DFT results

ordered Sc0.25Al0.75N (space group Amm2), [010] axis strained uniaxially by -2.4% / SOGGA / calculated lowest direct bandgap: 3.047 eV
ordered AlP0.75As0.25 (space group R3m) / hybrid DFT (HSE06) / calculated energy band gap: 2.0 eV
CN (space group Pnnm) / DFT (r2SCAN) / calculated energy band gap: 4.1 eV
FeIn3 (space group P42/mnm), on the lattice of RuIn3 / DFT (r2SCAN) / calculated energy band gap: 0.0 eV
Be5Zr (space group P6/mmm) / DFT (r2SCAN) (remark: without LO-TO splitting) / top zone-centre optical mode: 706 cm^-1
InSb (space group Cmcm), +2.4% biaxial strain in the (010) plane / r2SCAN-L / density of electronic states g(E) within roughly 0.4 eV on either side of the Fermi level: 0.430 states/eV per atom / energy difference ΔE with respect to the unstrained lattice: 6.384 meV per atom / average in-plane stress (σxx + σyy)/2 (tensile > 0): 1.319 GPa
Cd2Fe3Si (space group R-3m), +0.8% biaxial strain in the (0001) plane / DFT (LDA) / cell volume per atom: 13 Å3/atom
Cs2MgGeCl6 (space group Fm-3m) / vdW-DF3-opt2 / cell volume per atom: 27 Å3/atom
Ge4AsP3Se4 (space group P1) / HSE06+D3(BJ) / cell volume per atom: 22 Å3/atom
Hf2Mo2C3 (space group I4/mmm) / DFT (PBEsol) / bulk elastic modulus: 260 GPa
ZnHgSeTe (space group P3m1), +3% isotropic strain within the (001) plane / DFT (PBEsol) / energy difference ΔE with respect to the unstrained lattice: 13.07 meV per atom / average in-plane stress (σxx + σyy)/2 (tensile > 0): 2.384 GPa
GaAl2P3 (space group Pmn21) / hybrid DFT (HSE06) / calculated lowest direct bandgap: 2.217 eV
Si4GeC3 (space group P-43m) / hybrid DFT (HSE06) / density of electronic states g(E) within roughly 0.4 eV on either side of the Fermi level: 0.098 states/eV per atom / SiC–SiGe mixing energy (F-43m endmembers as reference): 440.1 meV per atom
Ti3Co2Cu3 (space group P-62m) / hybrid DFT (HSE06) / frequency of the lowest Γ-point optical mode (negative values denote imaginary frequencies): 110.2 cm^-1
ScIn2AlN4 (space group Cmmm) / DFT (PBEsol) / effective mass of electrons: 0.17 m0
Cu2GaFeTe4 (space group I-4) / MACE-MPA-0 (machine-learned potential) / cell volume per atom: 28 Å3/atom
Nb6Pt3CuNi2 (space group C2/m) / DFT (LDA) / cell volume per atom: 15 Å3/atom
Mo3SnS7Te (space group P3m1), [1-100] axis strained uniaxially by +1% / HISS+SOC / density of electronic states g(E) within roughly 0.4 eV on either side of the Fermi level: 0.057 states/eV per atom
SnCdS2 (space group P-3m1) / DFT (r2SCAN) / calculated lowest direct bandgap: 0.978 eV
TiSiO4 (space group F-43m), +1.5% isotropic strain within the (001) plane / MACE-MPA-0 (machine-learned potential) / energy difference ΔE with respect to the unstrained lattice: 2.386 meV per atom / average in-plane stress (σxx + σyy)/2 (tensile > 0): 1.224 GPa
Ta2Ru3Al (space group Cmmm) / OFR2 / E_form: -0.5 eV atom⁻¹
HfTaCd (space group P4/nmm), at the lattice parameters of HfTaAg / DFT (r2SCAN) / bulk resistivity at room temperature: 37 micro-ohm cm
In2Ga3SbAs4 (space group R3m) / PET-MAD-S 1.6 (machine-learned potential) / frequency of the lowest Γ-point optical mode (negative values denote imaginary frequencies): 33.00 cm^-1
SbGaAlAs3 (space group C2221) / DFT (r2SCAN) / cell volume per atom: 25 Å3/atom
K2MgCdAs2 (space group P-4m2) / PBEsol+D3(BJ) (remark: doubtful) / hole effective mass (harmonic mean over directions): 0.476 m0
BaPbMgO2Br2 (space group Cm) / r2SCAN+rVV10 / cell volume per atom: 23 Å3/atom
YPtPdIn (space group F-43m) / DFT (PBEsol) / C44: 44.42 GPa / ħω_p (directional average): 5.861 eV / ⟨ρλ⟩ (orientational average): 10.56 10⁻¹⁶ Ω m² / Voigt-Reuss-Hill Poisson ratio ν_VRH: 0.388 / polycrystalline P-wave velocity: 3.923 km s⁻¹ / transverse acoustic velocity vT in polycrystalline form: 1.681 km s⁻¹
Sn2Zn2Se3Te (space group Cm) / PET-OMAD-S (machine-learned potential) / frequency of the lowest Γ-point optical mode (negative values denote imaginary frequencies): 34.66 cm^-1
Sn2PtS3Se3 (space group P3m1), uniaxial strain ∥ [0001]: +2.4%, transverse dimensions constant / PET-OMat-S+D3(BJ) (machine-learned potential) / frequency of the lowest Γ-point optical mode (negative values denote imaginary frequencies): 17.38 cm^-1
Ca2AgGa (space group P4/mmm) / hybrid DFT (HSE06) / frequency of the lowest Γ-point optical mode (negative values denote imaginary frequencies): 23.45 cm^-1
AuCaBi (space group F-43m) / DFT (PBEsol) / cell volume per atom: 27 Å3/atom [measured: volume = 26.80 Å³/atom (diffraction)]
Ba2Mg2Te3Se (space group Pm) / DFT (r2SCAN) / ρ: 5.014 g/cc / average nearest-neighbour interatomic distance: 3.034 angstrom / a-axis lattice constant: 7.686 angstrom / length of lattice vector b: 4.427 angstrom / lattice constant c: 8.056 angstrom / interaxial angle β in the conventional cell: 108.5 degrees